Simulation summary

## monoclinic AlPO4 (001) surface (P21), 4.5 Å slab
MACE-MPA-0 (machine-learned potential) results
surface energy: 0.5 J/m²

## Ag2CuAl (Cm)
DFT-PBEsol results
volume: 15 Å³ per atom

## CdZnGe2O6 (R3)
MACE-MPA-0 (machine-learned potential) results
shear modulus (Hill average): 43.08 GPa
Young's modulus (Hill average): 108.5 GPa
elastic constant C11: 276.8 GPa
elastic constant C12: 120.2 GPa
elastic constant C13: 25.76 GPa
elastic constant C33: 47.52 GPa

## hexagonal AlBNAs (P-6m2)
HSE06@PBE results
calculated band gap: 1.0 eV

## ZrWC (P3m1), Mo substituting for Zr, 1 in 9
DFT-PBE results
density of states within about 0.4 eV of the Fermi level: 0.511 states/eV per atom

## monoclinic Y2Sc3N5 (C2/m)
DFT-PBEsol results
remark: doubtful
shear modulus (Hill average): 140.8 GPa
Young's modulus (Hill average): 338.6 GPa
Poisson's ratio (Hill average): 0.202

## WMoO4 (P-6m2), neutral W interstitial, 24-atom cell
DFT (LDA) results
remark: doubtful: the moment doesn't fit the electron count, so bands are partly filled on this k-mesh
net spin moment of the cell: 2.144 μB
largest spin moment on one atom: 1.815 μB

## monoclinic ordered Ta0.5Nb0.5P (010) surface (Pc), 4.7 Å slab
DFT-r2SCAN results
mean distance to the nearest neighbour: 2.481 Å
distance between the film's outermost nuclei: 3.816 Å
shortest distance between two atoms: 2.448 Å

## tetragonal HfTa2C3 (110) surface (I4/mmm), 4.5 Å slab
DFT-PBEsol results
work function: 3.3 eV

## MnGa4 (Im-3m), neutral Ga-on-Mn antisite, 30-atom cell
DFT-PBE results
density of states within about 0.4 eV of the Fermi level: 0.418 states/eV per atom
spin polarisation near the Fermi level: 7.99 %
net spin moment of the cell: 2.011 μB
largest spin moment on one atom: 1.165 μB

## monoclinic ordered Zr0.6Ti0.4C (010) surface (C2/m), 6.9 Å slab
DFT-PBE results
calculated band gap: 0.0 eV

## layered LiNbO2, neutral point defect V_O, 32-atom simulation cell
HSE03 results
calculated widest gap near the Fermi level: 1.573 eV
calculated gap between filled and empty levels: 1.573 eV

## rhombohedral ordered Mg0.5Hg0.5Se (11-20) surface (R3m), 10.7 Å slab
rVV10 results
remark: doubtful: it includes the strain energy of another functional's geometry
surface energy: 0.4 J/m²

## trigonal Ga6P3As2Sb (P3m1), point defect Fe_Ga (next to 3 As and 1 P), 16.7% Fe-doped
DFT-PBEsol results
remark: doubtful: the moment doesn't fit the electron count, so bands are partly filled on this k-mesh
calculated gap between filled and empty levels: 0.000 eV

## TiTe2 (R3m), sheet, 2 layers
PBE+SOC results
density of states within about 0.2 eV of the Fermi level: 0.484 states/eV per atom

## TiN (001) surface, 4.2 Å slab
PET-MAD-S 1.6 (machine-learned potential) results
surface energy: 1.5 J/m²

## tetragonal NaLi2TlTe3 (P4/mmm)
DFT-r2SCAN results
bulk modulus: 27 GPa

## orthorhombic TiPdSi2 (100) surface (Pmn21), 3.9 Å slab
DFT-PBE results
density of states within about 0.2 eV of the Fermi level: 0.609 states/eV per atom

## trigonal NiZnInSb (P3m1)
DFT-PBE results
density of states within about 0.2 eV of the Fermi level: 0.395 states/eV per atom
mean Fermi velocity: 7.698 10⁵ m/s

## trigonal In2AlP2As (11-20) surface (P3m1), 8.2 Å slab
SCAN results
remark: doubtful: it includes the strain energy of another functional's geometry
surface energy: 0.7 J/m²

## monoclinic Co3Se4 (C2/m)
PET-OMat-S (machine-learned potential) results
volume: 16 Å³ per atom
experiment: volume 16.29 Å³/atom (diffraction)

## monoclinic VRu2IrO8 (Pm)
PET-OMat-S (machine-learned potential) results
shear modulus (Hill average): 102.8 GPa
Young's modulus (Hill average): 270.4 GPa
highest zone-centre vibration of the computed cell: 721.5 cm⁻¹
energy of mixing from Ru3IrO8 and V3IrO8 in the P2/m structure: 16.31 meV/atom

## ScAlIn2N4 (P2/m), under -1% of biaxial strain in the (001) plane (on the ordered crystal's own axes)
DFT-PBE results
lattice constant a: 5.469 Å
lattice constant b: 3.170 Å
lattice constant c: 5.552 Å

## ordered WTe0.25S1.75, two-dimensional (2D) nanosheet
DFT-PBEsol results
remark: doubtful
electron affinity: 5.5 eV

## V2AlC MAX phase
DFT-PBE results
density of states within about 0.4 eV of the Fermi level: 0.574 states/eV per atom

## Th2SiGe (Pmc21)
PET-MAD-S 1.6 (machine-learned potential) results
volume: 24 Å³ per atom

## rhombohedral Sb (R-3m)
DFT-PBE results
lattice constant a: 4.375 Å
lattice constant c: 11.54 Å
density: 6.343 g/cm³
mean distance to the nearest neighbour: 2.950 Å
shortest distance between two atoms: 2.950 Å
experiment: a = 4.308, c = 11.274 Å (diffraction), density 6.69 g/cm³ (hexagonal, 293 K)

## monoclinic CoCu (001) surface (P2/m), 22.3 Å slab
SevenNet-0 (machine-learned potential) results
surface energy: 1.5 J/m²

## tetragonal NaMgAs (P4/nmm), neutral point defect Mg_Na, 24-atom simulation cell, -2.4% equibiaxial strain parallel to (001)
DFT-PBE results
mean outward shift of the defect site's first shell of neighbours: -0.024 Å
largest shift of a host atom: 0.142 Å

## InN (11-20) surface, 10.7 Å slab
DFT-r2SCAN results
electron affinity: 4.9 eV
experiment: InN (P63mc): electron affinity 5.8 eV

## trigonal InGa3Se2S2 (P3m1), point defect Br_Se (site 1 of 2), 12.5% Br-doped
r2SCAN0 results
calculated widest gap near the Fermi level: 1.110 eV
calculated gap between filled and empty levels: 0.000 eV

## Co3S4 (I41/amd), neutral Co-on-S antisite, 28-atom cell
DFT-r2SCAN results
density of states within about 0.4 eV of the Fermi level: 0.551 states/eV per atom
spin polarisation near the Fermi level: -28.12 %
net spin moment of the cell: 8.665 μB
largest spin moment on one atom: 2.088 μB